DFT results

HBO2 (Cc, No. 9) by DFT (r2SCAN) → theoretical minimum direct band gap 8.16 eV
NiGe2SiO7 (P1) by DFT (PBEsol) → theoretical minimum direct band gap 1.53 eV, theoretical band gap with SOC 1.47 eV
AlN (P42/mnm, No. 136) by hybrid DFT (HSE06) → theoretical minimum direct band gap 5.22 eV, mass density 3.15 g/cc, formation energy ΔEcp relative to the most competing phases 33 meV per atom [observed: AlN (F-43m): smallest direct gap 5.93 eV (film, spectroscopic ellipsometry); AlN (hexagonal, P63mc): density 3.28 g/cm³]
NaLa2BiSeS (P-3m1) by hybrid DFT (HSE06) → theoretical minimum direct band gap 1.30 eV
CaPb2TeO6 (R3, No. 146) by hybrid DFT (HSE06) → theoretical minimum direct band gap 4.25 eV, mass density 6.16 g/cc, formation energy ΔEcp relative to the most competing phases 42 meV per atom [observed: CaPb2TeO6 (monoclinic): density 7.888 g/cm³ (X-ray density)]
Cs2AgVSe4 (Ibam, No. 72) by hybrid DFT (HSE06) → theoretical minimum direct band gap 1.93 eV, theoretical band gap with SOC 1.67 eV
Li2SiO3 (C2/m, No. 12) by hybrid DFT (HSE06) → theoretical minimum direct band gap 9.20 eV
InTaF6 (Fm-3m) by hybrid DFT (HSE06) → theoretical minimum direct band gap 4.69 eV, theoretical band gap with SOC 4.58 eV
Li2Mg7H8Te4 (I-4, No. 82) by hybrid DFT (HSE06) → theoretical minimum direct band gap 3.40 eV
Lu2Al3C3N (P63/mmc, No. 194) by hybrid DFT (HSE06) → theoretical minimum direct band gap 1.82 eV
Sr2GaNbO6 (I4/m, No. 87) by hybrid DFT (HSE06) → theoretical minimum direct band gap 4.96 eV [observed: band gap 3.8 eV (powder, diffuse reflectance)]
Pb2TeI2 (R-3m, No. 166) by hybrid DFT (HSE06) → theoretical minimum direct band gap 2.00 eV, theoretical band gap with SOC 1.08 eV
NaBiTi2O2F8 (P1, No. 1) by r²SCANh → theoretical minimum direct band gap 4.90 eV, mass density 4.25 g/cc
trechmannite (AgAsS2) by hybrid DFT (HSE06) → theoretical minimum direct band gap 2.33 eV [observed: AgAsS2 (phase not stated): smallest direct gap 2.14 eV (293 K, photoconductivity spectral maximum)]
Cu2SnSiSe4 (P3121, No. 152) by r²SCANh → theoretical minimum direct band gap 2.11 eV, theoretical band gap with SOC 1.68 eV, mass density 5.19 g/cc, formation energy ΔEcp relative to the most competing phases 44 meV per atom
GdTaO3 (Amm2) by hybrid DFT (HSE06) → theoretical minimum direct band gap 2.47 eV, theoretical band gap with SOC 2.35 eV
As2Te2Se (P21/c, No. 14) by hybrid DFT (HSE06) → theoretical minimum direct band gap 1.61 eV
Li4Ca(O2)3 (P-6c2, No. 188) by hybrid DFT (HSE06) → theoretical minimum direct band gap 3.98 eV
BeCdAs4 (Pc, No. 7) by hybrid DFT (HSE06) → theoretical minimum direct band gap 1.78 eV
MoTe2 (P63/mmc, No. 194) by HSE06+D3 → theoretical minimum direct band gap 1.34 eV, mass density 8.48 g/cc, formation energy ΔEcp relative to the most competing phases -120 meV per atom [observed: smallest direct gap 1.06 eV (spectroscopic ellipsometry), density 7.7 g/cm³ (hexagonal, 298 K)]
Ca6HfS8 (Fm-3m, No. 225) by hybrid DFT (HSE06) → theoretical minimum direct band gap 3.30 eV, mass density 3.10 g/cc, formation energy ΔEcp relative to the most competing phases -8 meV per atom
Be2GeO4 (I-4, No. 82) by hybrid DFT (HSE06) → theoretical minimum direct band gap 6.18 eV
ZrOS (R-3m, No. 166) by hybrid DFT (HSE06) → theoretical minimum direct band gap 3.29 eV, mass density 4.19 g/cc, formation energy ΔEcp relative to the most competing phases 64 meV per atom [observed: ZrOS (phase not stated): density 4.87 g/cm³]
KRhTe2 (R-3m, No. 166) by hybrid DFT (HSE06) → theoretical minimum direct band gap 1.37 eV, theoretical band gap with SOC 0.64 eV